Simulation summary

[PET-MAD-S 1.6 (machine-learned potential)] MgPt₃ [No. 221]: volume = 15 Å³ per atom; vs measured: MgPt3 (P4/mmm): volume 14.00 Å³/atom (diffraction)
[EV93] M'-type TaYO₄: calculated band gap = 4.3 eV; vs measured: optical gap 5.1 eV (at an unstated temperature, from absorption and luminescence, on a powder)
[r2SCAN] CsRbH2Br4 [I422]: crystallographic density D_x = 3.391 g/cm3, mean nearest-neighbor separation = 2.194 Å, a-axis length = 7.657 Å, c = 9.020 Å, mean radius of the first coordination shell around the bromine site = 1.704 Å
[HSE06] tetragonal HfO₂, +1.5% (110) biaxial strain: calculated E_g (direct) = 6.407 eV; vs measured: unstrained HfO2 (phase not stated): smallest direct gap 5.9 eV